Calculated properties

r²SCAN+rVV10 gives KRhAsF (P4/mmm) a net magnetic moment of 0.0 μB/atom.
DD-RSH-CAM with spin-orbit coupling predicts that tetragonal ZnS3 (P-421m, #113) has a theoretical excess of the least direct gap over the band gap by DD-RSH-CAM of 0.00 eV.
r²SCAN+rVV10 predicts that a (01-11) slab of trigonal HfCu2As2 (P-3m1, #164) has a work function of 4.4 eV.
BEEF-vdW against the same mixture gives cubic Ti7N8 (Fm-3m, #225) (compare: mixture) an energy in BEEF-vdW above the mixture of its competing phases of 16 meV per atom.
DFT-r2SCAN gives NaBaThF7 (P21/m) a formation energy of -4.1 eV/atom.
PBEsol predicts that In2O3: In2O3 with 2 Ga, 1 O and 1 Si added, and 3 In removed, in charge state −1, structure ecd2cd has an energy from the start of -0.27 eV.
DFT-r2SCAN gives Ca2MgSi2O7 (P-421m) a density of 2.97 g/cm³, an energy above competing phases of 21 meV/atom and a cohesive energy of 6.15 eV/atom. Experimentally, it has a density of 2.94 g/cm³ (akermanite, from specific gravity).
DFT-r2SCAN predicts that B2 YZn has a net magnetic moment of 0.0 μB/atom.
DFT-r2SCAN gives a neutral v(O) center in monoclinic calcium metavanadate (CaV2O6) (C2/m, #12) (oxygen-rich environment) a formation energy of 4.1 eV.
DFT-PBE predicts that a (110) slab of cubic HfRe (Pm-3m, #221) has a surface energy of 2.5 J/m2.
LDA predicts that ZrN on 2.3 nm HfO2 and 0.7 nm SiO2, cap plane with 1 Ti and 2 Zr, oxygen plane with 3 vacant, contact plane with 4 vacant, second plane with 3 O has a threshold voltage of 0.00963 V, a log10 of the gate leakage of -4.76 A/cm², an effective work function of 4.22 eV and a work of separation of 6.28 J/m².
r²SCAN predicts that CdTe:As (N_As = 10^17.8 cm⁻³, T_growth = 420 °C, anion share = 0.2) has a log10 of the holes per cm³ of 17.67, an acceptor level of 0.0518 eV, a log10 of the solubility per cm³ of 18.84 and a supersaturation of -0.282 eV.
DFT-r2SCAN predicts that NdScTe3 (C2/c) (remark: 4f levels left out) has a theoretical band gap of 0.7 eV.
HSE06+D3 predicts that tetragonal ordered ZnTe0.5Se0.5 (P-4m2, #115) has a net magnetic moment of 0.0 μB/atom.
DFT-PBE predicts that Li2BaGe (Pmmn) has a theoretical band gap of 0.0 eV.
DFT-HSE06 predicts that rhombohedral ordered Ga1.5Al0.5O3 (R3, #146) has a theoretical band gap of 5.2 eV. In experiments on Ga1.5Al0.5O3 (alloy, monoclinic beta, C2/m), the band gap is 5.15 eV (film, XPS energy loss onset).
DD-RSH-CAM with spin-orbit coupling predicts that rhombohedral MgAl2Se4 (R-3m, #166) has a theoretical band gap of 2.5 eV.
r²SCAN predicts that GaAs, doped with 10^20.58 cm⁻³ Mg, grown at 900 °C with anion share 0.6 has an acceptor level of 0.0208 eV and a log10 of the solubility per cm³ of 19.71.
DFT-PBE predicts that tetragonal Th2Rh2In (P4/mbm, #127) has a net magnetic moment of 0.0 μB/atom.
r²SCAN+rVV10 predicts that tetragonal EuScBi (I4/mmm, #139) has an elongation of the equilibrium shape of 1, a flatness of the equilibrium shape of 1.27, a mean surface energy of the equilibrium shape of 0.80 J/m², a formation energy of a 5 nm particle of -0.665 eV per atom and a share of the equilibrium shape on {001} of 26 %.
DFT-r2SCAN gives Li2ZnS2 (Fdd2) a formation energy of -1.3 eV/atom.
DFT-HSE06 gives cubic NaCaSb (F-43m, #216) a theoretical least direct gap of 2.52 eV.
DFT-r2SCAN gives rhombohedral Ca2SbI (R-3m, #166) a theoretical band gap of 1.5 eV.
DFT-r2SCAN predicts that a (101) slab of orthorhombic IrB3S3 (Cmc21, #36) (remark: may be polar) has a surface energy of 1.2 J/m2.